Simulation summary

crystal, space group, system, functional, "calculated direct gap Eg,dir [eV]", measured
CuAu-I-type Ga2SbAs, -, at p = 4 GPa, HSE06, 0.559, "GaAs0.5Sb0.5 (alloy, F-43m) at ambient pressure: band gap = 0.81 eV"
Cd5Se4Te, "I-4m2, #119", -, PBEsol0, 1.767, "CdSe0.8Te0.2 (alloy, P63mc): band gap = 1.56 eV (film, optical absorption)"
CaYScTe2Se2, P2/m, -, HSE06, 1.353, -
SiGe2N4, P21/m, at 12 GPa, PBEsol+D3, 3.506, -
Sb2Se2Te, R-3m, -, HSE06@PBE, 0.509, -
AlNO4, "P3121, #152", shear strain of +4.5% between the [0001] and [1-100] directions, r2SCAN, 6.426, -
Al2CO, "P-6m2, #187", -, HSE06, 3.168, -
Cs2GeCl6, Fm-3m, -0.75% biaxial strain in the (001) plane, rSCAN, 2.503, -
Zn2SnGeO6, "R3, #146", +2% biaxial strain parallel to (0001), r2SCAN, 2.120, -
TlAu3S2, "C2/m, #12", -, r2SCAN+rVV10, 0.889, -
SnMgSTe, R3m, -1% biaxial strain in the (0001) plane, TASK, 2.038, -
SrIn2P2, "P63/mmc, #194", -, PBE, 0.392, -